{"formula": "LiFeP", "sg": "#129", "case": "(100) slab, 9.1 Å thick layer", "xc": "DFT-PBEsol", "remark": "doubtful", "mean distance to the nearest neighbour [Å]": 2.314, "distance between the film's outermost nuclei [Å]": 7.343, "shortest distance between two atoms [Å]": 2.130}
{"formula": "Sc2AlN3", "case": "(10-10) film, about 8 Å thick ({211} on the underlying cubic axes), with Ga for the outermost Sc", "xc": "DFT-PBE", "electron affinity [eV]": 5.15}
{"formula": "zinc-blende CdO", "case": "(110) slab, 7.2 Å thick layer", "xc": "DFT-PBEsol", "surface energy [J/m2]": 0.81, "experiment": "CdO (Fm-3m): mean surface energy 0.5 J/m² (rough surface enthalpy from heat of dissolution of powder, heat of solution calorimetry)"}
{"formula": "PbSe", "sg": "#63", "case": "freestanding sheet, 3 monolayers", "xc": "DFT-PBEsol", "electron affinity [eV]": 3.58, "experiment": "PbSe (Fm-3m): electron affinity 4.2 eV"}
{"formula": "SrCaTi₂O₆", "case": "thin (100)-oriented layer, around 8 angstroms thick, outermost oxygen swapped out for selenium", "xc": "r2SCAN+D3(BJ)-ATM", "ionization energy [eV]": 7.05}
{"formula": "cubic BaCl₂", "sg": "#225", "case": "(111) slab, 8.5 Å thick layer", "xc": "PBE0@PBE", "electron affinity [eV]": 1.17}
{"formula": "RhCu₅Al₆", "sg": "#47", "xc": "DFT-r2SCAN", "density of states within about 0.4 eV of the Fermi level [states/eV per atom]": 0.210}
{"formula": "Pt2SSeTe2", "sg": "P3m1", "case": "sheet, 3 layers", "xc": "DFT (LDA)", "remark": "doubtful", "work function [eV]": 5.27}
{"formula": "Sn2SiGe3", "sg": "P3m1", "case": "(11-20) surface, 4.2 Å film, hydrogen-capped", "xc": "PBE+D3", "remark": "doubtful: it includes the strain energy of another functional's geometry", "surface energy relative to the bulk and H2 molecules [J/m²]": 0.372}
{"formula": "Pb₄SeS₃", "case": "freestanding sheet", "xc": "DFT-PBEsol", "remark": "doubtful", "electron affinity [eV]": 2.95}
{"formula": "In₂Al₃As₄Sb", "sg": "#8", "xc": "DFT-r2SCAN", "density [g/cm³]": 4.639, "mean distance to the nearest neighbour [Å]": 2.509, "lattice constant a [Å]": 13.89, "lattice constant b [Å]": 4.204, "lattice constant c [Å]": 10.29, "β of the conventional cell [°]": 119.3}
{"formula": "Al₅GaSb₆", "sg": "#8", "case": "(010) slab, 6.6 Å thick layer", "xc": "DFT-r2SCAN", "mean distance to the nearest neighbour [Å]": 2.666, "distance between the film's outermost nuclei [Å]": 4.881, "shortest distance between two atoms [Å]": 2.652}
{"formula": "WMo₃S₅Se₃", "sg": "#6", "case": "Bi-for-Se substitution (next to 3 Mo), 1-in-6 replacement", "xc": "PBE+D3(BJ)", "lattice constant a [Å]": 5.538, "lattice constant b [Å]": 3.204, "lattice constant c [Å]": 12.60, "mean distance from the doped site to its 3 nearest neighbours [Å]": 2.873, "change in volume per atom [%]": 2.003}
{"formula": "B2 GaCo", "case": "(110) slab, 8.2 Å thick layer", "xc": "DFT-PBEsol", "remark": "doubtful: it includes the strain energy of another functional's geometry", "surface energy [J/m2]": 1.81}
{"formula": "Cs₂SiCl₃F₃", "sg": "#42", "xc": "DFT-PBEsol", "hole mass (harmonic mean over directions) [m_e]": 1.449}
{"formula": "CsNiCl3-type CsCdBr₃", "case": "(10-10) slab, 19.8 Å thick layer", "xc": "DFT-PBE", "calculated band gap [eV]": 2.98, "experiment": "bulk CsCdBr3 (P63/mmc): optical gap 4.1 eV (experimental value quoted from earlier work)"}
{"formula": "GaAl₅P₆", "sg": "#8", "case": "neutral vacancy on the Al sublattice (site 2 of 5), periodic cell with 36 atoms", "xc": "DFT (LDA)", "remark": "doubtful: the moment doesn't fit the electron count, so bands are partly filled on this k-mesh", "net spin moment of the cell [μB]": 1.207, "largest spin moment on one atom [μB]": 0.146}
{"formula": "NbFeSb", "sg": "#216", "case": "Ti-for-Nb substitution, 1-in-8 replacement", "xc": "DFT-PBE", "lattice constant a [Å]": 5.950, "mean distance from the doped site to its 4 nearest neighbours [Å]": 2.601, "change in volume per atom [%]": -0.159}
{"formula": "Ge₂SiN₄", "sg": "#122", "case": "neutral interstitial Li, 28-atom host supercell, chemical potentials taken from the elemental phases", "xc": "PET-OMat-S+D3(BJ) (machine-learned potential)", "formation energy [eV]": 1.14}
{"formula": "TiTaAl₄", "sg": "#38", "case": "(010) slab, 3.9 Å thick layer", "xc": "DFT-PBEsol", "density of states within about 0.2 eV of the Fermi level [states/eV per atom]": 0.712}
{"formula": "Nb₃V", "sg": "#51", "case": "(100) slab, 8.0 Å thick layer", "xc": "DFT-PBEsol", "mean distance to the nearest neighbour [Å]": 2.606, "distance between the film's outermost nuclei [Å]": 6.186, "shortest distance between two atoms [Å]": 2.399}
{"formula": "FeSi-type PtAl", "case": "(001) slab, 4.9 Å thick layer", "xc": "DFT-PBE", "surface energy [J/m2]": 1.35}
{"formula": "InGaSe₂", "case": "Pb-for-In substitution in a sheet, 1-in-9 replacement", "xc": "DFT-PBEsol", "remark": "doubtful: the moment doesn't fit the electron count, so bands are partly filled on this k-mesh", "calculated widest gap near the Fermi level [eV]": 0.929, "calculated gap between filled and empty levels [eV]": 0.000}
{"formula": "Zr2TiN3", "sg": "I4/mmm", "xc": "PET-OMAD-S (machine-learned potential)", "formation energy [eV/atom]": -1.92}